First-principles data

DFT (PBEsol) predicts that MoSi3C4 (P3m1) has a lattice constant a of 3.088 Å, a lattice constant c of 10.59 Å, a density of 4.335 g/cm³, a mean distance to the nearest neighbour of 1.902 Å, a shortest distance from Si to its first shell of neighbours of 1.881 Å and a longest distance from Si to its first shell of neighbours of 1.920 Å.

DFT (PBE) predicts that Na6NBi (P-6m2) has a volume of 25.1 Å³ per atom.

DFT (PBE) gives Au3Ag3Bi2 (Pmm2) a density of states within about 0.2 eV of the Fermi level of 0.348 states/eV per atom.

WC predicts that β-Si3N4 (P63/m) has a calculated band gap of 4.02 eV. Measurements on Si3N4 (cubic spinel, Fd-3m) find a band gap of 4.8 eV (powder, soft X-ray absorption and emission spectroscopy).

GFN1-xTB (tight binding) predicts that SnSiGe2 (P3m1) (-1.5% isotropic strain within the (0001) plane) has an energy relative to the unstrained cell of 3.600 meV/atom and a mean in-plane stress, positive in tension of -1.627 GPa.

DFT (PBE) predicts that Lu2VCrO6 (P4/mmm) (on the lattice of La2VCrO6) has a magnetic moment of 0.49 μB per atom.

DFT (PBE) predicts that KVSe2 (C2/c) (remark: doubtful: it includes the strain energy of another functional's geometry) has a formation energy of -0.90 eV per atom.

DFT (PBE) predicts that TiSiC2 (P3m1) (P3m1-ordered, unlike-pair fraction 38%) has an electron effective mass of 1.11 electron masses.

DFT (PBE) gives B2NP (P3m1) a volume of 8.9 Å³ per atom.

r2SCAN meta-GGA gives Sn2Si3CGe4 (R3m) (remark: doubtful) a density of states within about 0.2 eV of the Fermi level of 0.141 states/eV per atom.

r2SCAN meta-GGA predicts that SnZnO2 (P3m1) has a lowest optical phonon at the zone centre (negative if imaginary) of 57.85 cm⁻¹.

r2SCAN meta-GGA predicts that Pd6GeSi2 (P-62m) (remark: doubtful: it includes the strain energy of another functional's geometry) has a formation energy of -0.61 eV per atom.